compound & space group & case & method & remark & result & experiment \\
\hline
monoclinic Mg2PbS4Sn & P2/m & - & PET-MAD-S 1.6 (machine-learned potential) & - & ΔE_f -1.08 eV per atom & - \\
ScZr2Al & P4/mmm & - & vdW-DF-cx & - & N(E) within ~0.2 eV of E_F 0.989 states/eV per atom & - \\
tetragonal AsZr2 & I4/mmm & pressurized to 4 GPa & SevenNet-l3i5 (machine-learned potential) & - & lowest Γ-point phonon frequency excluding acoustic modes (imaginary reported as negative) 101.5 1/cm & - \\
hexagonal MgRhSi & P-62m & in the unit cell of MgRhGa & BLYP & - & N(E) within ~0.2 eV of E_F 0.413 states/eV per atom & - \\
cubic AlNi2 & Fd-3m & - & GGA-PBEsol & - & N(E) within ~0.2 eV of E_F 1.160 states/eV per atom & - \\
zincblende MnTe & - & in the unit cell of MgTe & r²SCAN & without LO-TO splitting & top zone-centre optical mode 166 1/cm & MnTe (F-43m): highest zone-centre phonon 190 cm⁻¹ (film, 17 K, Raman scattering) \\
Cs2SrMg2S4 & C2/m & -1.6% biaxial strain in the (001) plane & GGA-PBEsol & - & lowest Γ-point phonon frequency excluding acoustic modes (imaginary reported as negative) 40.92 1/cm & - \\
Hf3Nb5Ru4 & I4/mmm & -2% uniaxial strain along [001] & GGA-PBEsol & - & average volume per atom 16.8 Å^3/atom & - \\
GaTaO4 & F-43m & - & PET-OMAD-S (machine-learned potential) & - & average volume per atom 25.1 Å^3/atom & - \\
triclinic At4Ca3I2 & P-1 & - & HSE06+D3 & - & calculated energy band gap 4.27 eV & - \\
InGaTeS5 & P1 & - & r²SCAN & doubtful & orientationally averaged effective hole mass (harmonic average) 2.066 m0 & - \\
beta-SiZr & Cmcm & uniaxial strain ∥ [010]: -1.2% & HISS & - & calculated energy band gap 0.00 eV & unstrained SiZr (phase not stated): band gap 0 eV (metallic, no gap) \\
rhombohedral Te2Zr & R-3m & - & r²SCAN+D3(BJ) & without LO-TO splitting & top zone-centre optical mode 215 1/cm & - \\
tetragonal Cd2P4SiSn & I-4 & +2.4% biaxial strain in (110), no Poisson relaxation & mBEEF & - & strain-induced change in total energy 12.72 meV atom⁻¹; average of the two in-plane principal stresses (tension taken as positive) 3.620 GPa & - \\
hexagonal BiSbSc2 & P6_3/mmc & pressurized to 2 GPa & PET-OMat-S (machine-learned potential) & without LO-TO splitting & top zone-centre optical mode 244 1/cm & - \\
body-centered cubic F6S & - & - & DD-RSH-CAM & - & calculated lowest direct bandgap 15.71 eV & - \\